Computed values

DFT-HSE06 gives Ta2WCu (space group P4/mmm) a computed band gap of 0.00 eV.
r²SCAN+D3(BJ) predicts that the (100) surface of CaAg2SiSe4 (space group I222) (14.1 Å film) (remark: doubtful: the cells may differ in a second way, such as a distortion that only some of them made, so their differences needn't come from the stated change) has a computed band gap of 0.93 eV.
HSE06@PBE predicts that the (001) surface of SiGe (space group C2/m) (H-terminated 6.7 Å slab) (remark: doubtful: the cell's symmetry or starting geometry may have kept it from a lower structure) has a computed band gap of 2.40 eV. When Si0.5Ge0.5 (alloy, amorphous) is measured, the optical gap is 1.45 eV (film, hydrogenated a-Si,Ge:H, about 50 at.% Ge, glow discharge, Tauc plot).
HISS gives the (11-20) surface of SrMg5P4 (space group P-3m1) (thickness t = 4.2 Å) a computed band gap of 2.32 eV.
DFT-HSE06 predicts that the (100) surface of BaIrPtGa2 (space group P4/nmm) (10.9 Å film) has a computed band gap of 0.00 eV.
BLYP gives the (001) surface of Mg2IrZn2 (space group C2/c) (thickness t = 13.2 Å) a computed band gap of 0.00 eV.
BEEF-vdW predicts that Hg2Zn3S5 (space group Imm2) has a computed band gap of 0.75 eV.
DFT-HSE06 predicts that Sc5PdNi4 (space group P4/mmm) has a computed band gap of 0.00 eV.
HSE12 predicts that the (010) surface of Pb3SeTe2 (space group Pmmn) (thickness t = 12.7 Å) has a computed band gap of 1.62 eV.
HSE06+D3 gives a sheet of Sb2SeTe2 (space group P21/m) (3 layers) a computed band gap of 0.71 eV. In experiments on bulk Sb2SeTe2 (alloy, R-3m), the band gap is 0.38 eV (4.2 K, infrared transmission).
DFT-HSE06 predicts that BaGeN2 (space group I-42d) has a computed band gap of 3.73 eV.
HSE06+D3(BJ) predicts that Mg4Se2I3Br (space group Cm) has a computed band gap of 3.42 eV.